DFT results

tetragonal CsLaOs<sub>4</sub>P<sub>4</sub> (No. 123) was studied in PBE, where its formation energy from the elements equals -0.59 eV/atom.
Within r²SCAN+rVV10, monoclinic MgO<sub>7</sub>P<sub>2</sub>Sr (No. 4) is found to have a calculated band gap of 5.86 eV.
MoS2 with 15% WS2, doped with 10^17.85 cm⁻³ P, grown at 650 °C with anion share 0.62 was studied in r²SCAN (remark: in holes, at the solubility limit), where its log10 of the maximum achievable doping in cm⁻³ equals 17.47.
Within PBE, ScAg2In (Fm-3m) is found to have a mean atomic volume of 19.7 Å3/atom. In experiments on it, the volume is 18.97 Å³/atom (diffraction).
Within r²SCAN+rVV10, monoclinic ordered Ta<sub>0.5</sub>Nb<sub>0.5</sub>VO<sub>5</sub> (No. 14) is found to have a magnetic moment per atom of 0.00 Bohr magnetons per atom.
Within PBEsol, configuration 958944 of 1 B and 2 C on Ru(0001) is found to have a total energy change from the initial state of -0.30 eV.
Within r²SCAN, cubic Cd<sub>2</sub>Nb<sub>2</sub>O<sub>7</sub> (No. 227) is found to have a mean atomic volume of 12.7 Å3/atom. When it is measured, the volume is 12.67 Å³/atom (diffraction).
monoclinic BeLi<sub>2</sub>O<sub>4</sub>Si (No. 7) was studied in G₀W₀@r²SCAN, before the exciton, where its calculated G₀W₀ quasiparticle gap (excitonic effects neglected) equals 9.79 eV.
Within r²SCAN, the (101) surface of AcInGe (I41md) is found to have an E<sub>surf</sub> of 0.74 J/m².
Within r²SCAN, cubic MoO<sub>6</sub>Ra<sub>2</sub>Zn (No. 225) is found to have a formation energy from the elements of -2.50 eV/atom.
Within DD-r²SCANH with spin-orbit coupling, orthorhombic CsCuO (No. 63) is found to have a calculated band gap of 3.05 eV.
cubic PaS<sub>4</sub>Tl<sub>3</sub> (No. 217) was studied in HSE06, where its calculated band gap equals 1.58 eV.
Within r²SCAN, orthorhombic AlB<sub>3</sub>Fe<sub>3</sub>Zn (No. 63) is found to have a formation energy from the elements of -0.24 eV/atom.
a positive charge carrier (hole) in MgO subjected to +1% and +1% strains was studied in HSE with exact exchange tuned to Koopmans' condition for each design, where its activation barrier for site-to-site hopping equals 0.0985 eV, its optical depth of the localised level equals 1.78 eV and its energy retained after loss of the hole equals 0.000 eV.
the Cu(111) slab with an additional 1 Cl, 2 Cu and 1 S (config. 571012) was studied in r²SCAN, where its total energy change from the initial state equals -0.69 eV.
The (001) surface of KSrAl5Ge (P4/nmm) was studied in r²SCAN+rVV10, where its work function equals 1.61 eV.